crystal & space group & system & theory & mean atomic volume [Å3/atom] & measured \\
\hline
Mg4ZnCdS6 & C2/m & at 5 GPa & DFT (LDA) & 16.4 & - \\
HfAg$_5$ & P4/mmm & - & DFT (r2SCAN) & 18.0 & - \\
Pt$_3$Se$_4$S$_4$ & R3 & - & DFT (r2SCAN) & 19.9 & - \\
AgIn$_2$AsS$_2$ & I$\bar{4}$m2 & at 4 GPa & SevenNet-0 (machine-learned potential) & 25.1 & - \\
MgCdZnO$_3$ & Imm2 & - & optPBE-vdW & 13.8 & - \\
SrSn$_4$Se$_5$ & Immm & - & HISS+SOC & 28.0 & - \\
Al4SnO8 & C2/m & - & DFT (PBEsol) & 10.6 & - \\
Y$_3$Zn$_2$Al & P4/mmm & - & SevenNet-0 (machine-learned potential) & 23.2 & - \\
Na2MgHgF6 & R3 & -0.5% uniaxial strain along [1-100] & DFT (r2SCAN) & 13.2 & - \\
Sc$_2$RuNi & P4/mmm & - & BEEF-vdW & 16.3 & - \\
CuIn4AlS8 & P-42m & - & DFT (PBEsol) & 23.5 & - \\
Ta$_2$In & I4/mmm & - & DFT (LDA) & 18.4 & - \\
CuSn$_2$GaO$_4$ & C2/m & +1% uniaxial strain along [001] & DFT (PBEsol) & 13.9 & - \\
NiZn$_8$ & I4/mmm & - & r²SCAN+rVV10 & 13.1 & - \\
BaFeCoP$_2$ & I$\bar{4}$m2 & - & hybrid DFT (HSE06) & 17.3 & - \\
RbYS$_2$ & R3m & - & WC & 26.6 & RbYS2 (R-3m): volume = 26.95 Å³/atom (302 K, diffraction) \\
ordered In$_{0.8}$Al$_{0.2}$Sb & I$\bar{4}$ & - & DFT (PBEsol) & 33.4 & - \\
Co2Ga2Ge & P-3m1 & - & DFT (PBEsol) & 13.2 & - \\
HfSnS$_4$ & P$\bar{3}$m1 & 2 + 2 superlattice & rVV10 & 23.2 & - \\
HfMnRuRh & F$\bar{4}$3m & - & hybrid DFT (HSE06) & 15.6 & - \\
Ti$_2$TaGe$_3$ & Pmmm & - & MACE-MPA-0 (machine-learned potential) & 16.2 & - \\
BaSrZn$_2$Si$_2$ & P$\bar{3}$m1 & - & r²SCAN+SOC & 25.3 & - \\
Na$_2$PbGeBr$_6$ & R3 & at 3 GPa & DFT (r2SCAN) & 28.3 & - \\
Co$_2$AlSi$_2$ & P$\bar{3}$m1 & +1.5% biaxial strain in the (10-10) plane & PET-OMat-S (machine-learned potential) & 12.7 & - \\